Simulation summary

| compound | space group | case | observed | method | result |
|---|---|---|---|---|---|
| LaSbTe | P4/nmm, no. 129 | (110) plane strained biaxially by -1.6% | - | PET-OMat-S (machine-learned potential) | energy relative to the unstrained cell 6.397 meV/atom; mean in-plane stress, positive in tension -2.132 GPa |
| SrLaInO₄ | I4mm, no. 107 | - | - | DFT (PBEsol) | lowest optical phonon at the zone centre (negative if imaginary) -101.9 cm⁻¹; mean electronic relative permittivity 4.536; long-wavelength refractive index (mean over directions) 2.130; birefringence (extraordinary less ordinary index) 0.077 |
| wurtzite zinc monoselenide | P6₃mc, no. 186 | (10-10) plane strained biaxially by -1.2% | ZnSe (P63mc): band gap = 2.87 eV (at 15 K, by transmission spectroscopy, on a single crystal) | DFT (PBE) | calculated smallest direct gap 1.216 eV |
| BiSbN2Cl2 | Cmmm | - | - | SevenNet-l3i5 (machine-learned potential) | formation energy 0.15 eV per atom |